First-principles data

When Ga2HgS4 (I-4) is measured, the volume is 22.21 Å³/atom (diffraction). At the r2SCAN level, defect chalcopyrite Ga2HgS4 (I-4, tetragonal) shows a cell volume per atom of 22.9 Å³ per atom. According to r2SCAN, hexagonal ordered In0.25Ga0.75Te (P63mc, hexagonal) has a rigidity modulus of 12 GPa and a Young's modulus E of 28 GPa. According to phonons alone in PBEsol, with the spins held in order, at 300 K, MnNi4 (I4/m) has an electronic mean free path ℓ (300 K, phonon scattering only) of 36.3 nm and a resistivity due to electron-phonon scattering at 300 K of 6.96 micro-ohm cm. At the r2SCAN+rVV10 level, the (301) surface of Ta4W (I4/m) shows a WF of 4.11 eV. At the r2SCAN+U with independent particles and r2SCAN+U's gap, at long wavelengths level, trigonal O9Ti2V4 (P-3c1, trigonal) shows a long-wavelength birefringence in the independent-particle approximation of 0.765 and a static refractive index in the independent-particle approximation of 3.11. Experiment gives NiO (Fm-3m) a size of the birefringence of 0.003 (at 590 nm, thin layer, single antiferromagnetic domain below Néel temperature, optic axis [111], approximate) and a refractive index of 2.26 (298 K, in the visible). According to r2SCAN+U with independent particles and r2SCAN+U's gap, at long wavelengths, cubic NiO (Fm-3m, cubic) has a long-wavelength birefringence in the independent-particle approximation of 0.002 and a static refractive index in the independent-particle approximation of 2.31. At the r2SCAN level, naldrettite (Pd2Sb) shows a rigidity modulus of 42 GPa and a Young's modulus E of 114 GPa. At the r2SCAN+rVV10 level, Zn3MoN4 (Pmn21) shows a magnetic moment per atom of 0.00 μB per atom. When CCaO3 (Pnma) is measured, the thermal conductivity is 2.23 W/(m K) (aragonite, polycrystal, 298 K, average over crystal orientations). At the Boltzmann equation in r2SCAN level, aragonite CCaO3 shows a wave-like tunneling fraction of the lattice thermal conductivity at 300 K from the Boltzmann transport equation with r2SCAN of 20.41 %, a κ_L anisotropy (max/min) at 300 K from the r²SCAN phonon BTE of 1.10, a lattice thermal conductivity along the least conductive direction at 300 K (BTE, r2SCAN) of 2.31 W/m·K, an average relative linewidth ⟨Γ/ω⟩ at 300 K from the r2SCAN phonon Boltzmann equation of 5.09 % and a r²SCAN-calculated mean κ_ph at 300 K of 2.45 W/m·K. According to Ziman's formula (on r2SCAN's electron-phonon coupling, with PBEsol's spin-orbit correction), cubic Pt7Sn (Fm-3m, cubic) has a phonon-limited TCR at 300 K (r2SCAN, including any SOC correction) of 0.345 % per K. According to r2SCAN, Pa5Hf (C2/m) has a D_calc of 15.32 g/cm3, an energy relative to the most stable decomposition products of 32 meV atom⁻¹, a cohesive energy of the solid of 6.34 eV/atom and an electronic DOS g(E_F) of 1.75 per eV per atom. According to linear response in PBEsol, C2SiTi3 MAX phase has an electron-phonon coupling constant λ of 0.28. At the r2SCAN level, cubic NbPdTi2 (Fm-3m, cubic) shows a spin polarization of the current (negative for minority spin) of 3 %, a smallest principal plasma frequency of 4.41 eV, a largest plasma energy ħω_p along any direction of 4.41 eV, a ρ × λ of 9.7 10⁻¹⁶ Ω m², a ρλ along the best axis of 9.7 10⁻¹⁶ Ω m² and a worst-axis ρλ product of 9.7 10⁻¹⁶ Ω m². According to r2SCAN, orthorhombic CuMgNi (Cmcm, orthorhombic) has a bulk elastic modulus of 100 GPa. According to r2SCAN+rVV10, HoAsO4 (I41/a) has an E_f of -2.72 eV/atom. According to r2SCAN+rVV10, tetragonal La5SiTe4 (I4/m, tetragonal) has a cell volume per atom of 33.2 Å³ per atom. At the r2SCAN level, tetragonal Co8Mn (I4/mmm, tetragonal) shows a magnetic moment per atom of 2.00 μB per atom. At the HSEsol level, orthorhombic O3Rb4Sn (Pbca, orthorhombic) shows a high-frequency dielectric constant ε_∞ of 3.34. According to phonons alone in r2SCAN, at 300 K, Sc3Rh4Al (P4/mmm) (spin-orbit: if heavy) has a resistivity due to electron-phonon scattering at 300 K of 9.21 micro-ohm cm and a r2SCAN electron mean free path at 300 K, including any spin-orbit correction of 28.9 nm. Experiment gives O5Ta2 (β) a formation enthalpy of -489 kcal/mol, or -3.029 eV/atom (powder, 298.15 K, combustion bomb calorimetry). According to r2SCAN+rVV10, B-O5Ta2 has an E_f of -3.13 eV/atom. According to r2SCAN+rVV10, rhombohedral ordered MgTe0.5S0.5 (R3m, rhombohedral) has a bulk elastic modulus of 47 GPa. According to r2SCAN, monoclinic O7Si2Ti2 (C2/m, monoclinic) has a calculated E_g of 1.04 eV. At the HSE06 level, alpha-O7V2Zn2 shows a magnetic moment per atom of 0.00 μB per atom. According to r2SCAN, the (01-11) trigonal La2S2Se surface (P-3m1, trigonal) has a surface energy σ of 0.48 J m⁻². At the r2SCAN level, the (0001) rhombohedral In10MgO16 surface (R3m, rhombohedral) shows a surface energy σ of 0.78 J m⁻². As measured, GaSe2Tl (monoclinic, C2/c) has a band gap of 1.95 eV (indirect). According to HSE06, tetragonal GaSe2Tl (I4/mcm, tetragonal) has a calculated E_g of 1.03 eV. At the r2SCAN level, rhombohedral Br3LiSn (R3c, rhombohedral) shows a magnetic moment per atom of 0.00 μB per atom. According to DD-RSH-CAM with spin-orbit coupling, Ca2Sn3O8 (C2/m) has a calculated DD-RSH-CAM E_g(min. direct) − E_g(fundamental) of 0.26 eV. According to r2SCAN, Ba3GaN3 (P63/m) has a largest eigenvalue of κ_lat (r2SCAN, phonon BTE, T = 300 K) of 3.33 W/m·K. At the r2SCAN level, GeO2 (Pa-3) shows a magnetic moment per atom of 0.00 μB per atom. According to r2SCAN, the (10-1) surface of AgPtO2 (P2/m) (remark: may be polar) has a surface energy σ of 0.78 J m⁻². According to r2SCAN+rVV10, orthorhombic CoN4Ti6 (Cmcm, orthorhombic) has a bulk elastic modulus of 241 GPa.